First-principles data

Task: estimate the r2SCAN result for Cd2PCl(11-20) (R3m) (10.8 Å film).
Answer: ionization energy 5.09 eV

Measurements on BaZn2P2 (I4/mmm) find an ionisation energy of 4.9 eV (powder, photoelectron yield spectroscopy).
Task: estimate the PBEsol result for the (101) surface of BaZn2P2 (I4/mmm) (11.4 Å film).
Answer: ionization energy 4.60 eV

Q: What does PBEsol give for the (10-11) surface of hexagonal diamond Sn (P63/mmc) (8.8 Å film, hydrogen-capped)?
A: The ionization energy is 4.63 eV.

Task: estimate the r2SCAN+D3(BJ) result for the (010) surface of monoclinic NaOH (P21/m) (11.8 Å film).
Answer: ionization energy 4.31 eV

Q: What does PBE+D3(BJ) give for a 2D form of ordered W0.5Mo0.5S2 (Pmmn) (1 layer)?
A: The ionization energy is 5.78 eV.

Experimentally, BaSe (cubic, Fm-3m) has an ionisation energy of 4.7 eV (298 K, photoelectric threshold).
Task: estimate the HSE06+D3(BJ) result for rock-salt BaSe(0 0 1) (16.4 Å film).
Answer: ionization energy 4.80 eV

Task: estimate the PBE result for ordered AlP0.5Sb0.5(0 1 0) (Cm) (8.3 Å film).
Answer: ionization energy 5.23 eV

Task: estimate the PBE0@PBE result for zinc-blende Si0.5Ge0.5(1 1 0) (F-43m) (11.7 Å film, hydrogen-capped).
Answer: ionization energy 5.12 eV